{"compound": "TaO2", "space_group": "#14", "method": "DFT-r2SCAN", "calculated band gap [eV]": 0.3, "measured": "TaO2 (P42/mnm): band gap 0.3 eV (film, spectroscopic ellipsometry)"}
{"compound": "BaCO3", "space_group": "R32", "method": "DFT-HSE06", "volume [Å³ per atom]": 17, "measured": "BaCO3 (Pnma): volume 15.19 Å³/atom (diffraction)"}
{"compound": "beta-V2Mn2O7", "system": "biaxial ε_∥ = -0.8%, (001) plane", "method": "GAM", "calculated band gap [eV]": 1.2, "measured": "unstrained V2Mn2O7 (beta, monoclinic thortveitite-like, C2/m): band gap 1.75 eV (powder, UV-vis diffuse reflectance)"}
{"compound": "ZnCuCoSr", "space_group": "#160", "system": "in the SrPdCuZn lattice", "method": "vdW-DF-cx", "net magnetic moment [μB per atom]": 0.1}
{"compound": "Al2Ga3P4As", "space_group": "#160", "system": "+1.5% (0001) biaxial strain, out-of-plane dimension fixed", "method": "DFT-PBEsol", "remark": "doubtful", "mean electron effective mass [electron masses]": 0.36}
{"compound": "AgIn4Ni", "space_group": "#123", "system": "biaxial ε_∥ = +1.5%, (001) plane", "method": "DFT-PBEsol", "volume [Å³ per atom]": 20}
{"compound": "SnGaMn6", "space_group": "#123", "method": "DFT-HSE06", "remark": "not the ground state; doubtful", "volume [Å³ per atom]": 18}
{"compound": "MgSr4S5", "space_group": "#139", "method": "DFT-PBEsol", "volume [Å³ per atom]": 25}
{"compound": "MnI2", "space_group": "#12", "method": "r2SCAN+D3(BJ)", "density [g/cm³]": 5.096, "mean distance to the nearest neighbour [Å]": 2.895, "lattice constant a [Å]": 7.147, "lattice constant b [Å]": 4.116, "lattice constant c [Å]": 6.841, "β of the conventional cell [°]": 90.14, "measured": "MnI2 (P-3m1): density 5.01 g/cm³"}
{"compound": "AgRaSF", "space_group": "#129", "system": "uniaxial strain ∥ [001]: +3%, transverse dimensions constant", "method": "DFT-PBEsol", "hole mass (harmonic mean over directions) [m_e]": 0.659, "energy relative to the unstrained cell [meV/atom]": 3.891, "uniaxial stress, positive in tension [GPa]": 2.149}
{"compound": "Hf2CAs", "space_group": "P63/mmc", "system": "+2% biaxial strain in the (0001) plane, other dimensions held", "method": "PBEsol+SOC", "density of states within about 0.2 eV of the Fermi level [states/eV per atom]": 0.529, "energy relative to the unstrained cell [meV/atom]": 14.01, "mean in-plane stress, positive in tension [GPa]": 7.014}
{"compound": "HgGeS", "space_group": "C2/m", "system": "on the lattice of HgGeSe", "method": "DFT-HSE06", "calculated band gap [eV]": 0.6}
{"compound": "IrNa2F6", "space_group": "#162", "system": "at p = 7.5 GPa", "method": "DFT-r2SCAN", "remark": "doubtful: the run may have ended in a false, metastable or unconverged electronic or spin state", "volume [Å³ per atom]": 12}
{"compound": "SnCu2P2", "space_group": "#122", "method": "mBEEF", "remark": "doubtful: it includes the strain energy of another functional's geometry", "formation energy [eV per atom]": 0.1}
{"compound": "InAuPd2", "space_group": "#123", "method": "MACE-MPA-0 (machine-learned potential)", "formation energy [eV per atom]": -0.4}
{"compound": "SnCuS3", "space_group": "#11", "method": "r2SCAN+rVV10", "mean distance from the Sn site to its 4 nearest neighbours [Å]": 2.409}
{"compound": "C6H8N8S8", "space_group": "C2/m", "system": "at 3 GPa", "method": "r2SCAN+D3(BJ)", "density of states within about 0.4 eV of the Fermi level [states/eV per atom]": 0.117}
{"compound": "HgBaAsF", "space_group": "#129", "system": "at p = 4.5 GPa", "method": "DFT-HSE06", "calculated smallest direct gap [eV]": 0.257}
{"compound": "CoIr2Mo", "space_group": "#38", "method": "DFT (LDA)", "calculated band gap [eV]": 0.0}
{"compound": "ZnCoMn2", "space_group": "#216", "method": "MACE-MPA-0 (machine-learned potential)", "remark": "not the ground state", "lowest optical phonon at the zone centre (negative if imaginary) [cm⁻¹]": 171.5}
{"compound": "NiPt3", "space_group": "#123", "method": "AM05", "net magnetic moment [μB per atom]": 0.4}
{"compound": "MgAl2TiO6", "space_group": "P-3m1", "method": "rigid-ion Morse (force field)", "lowest optical phonon at the zone centre (negative if imaginary) [cm⁻¹]": 99.29}
{"compound": "SnGe4S3Te2", "space_group": "#160", "system": "biaxial ε_∥ = +1.6%, (0001) plane", "method": "DFT-r2SCAN", "calculated band gap [eV]": 0.7}
{"compound": "ZrCuF6", "space_group": "#87", "method": "TASK", "net magnetic moment [μB per atom]": 0.1}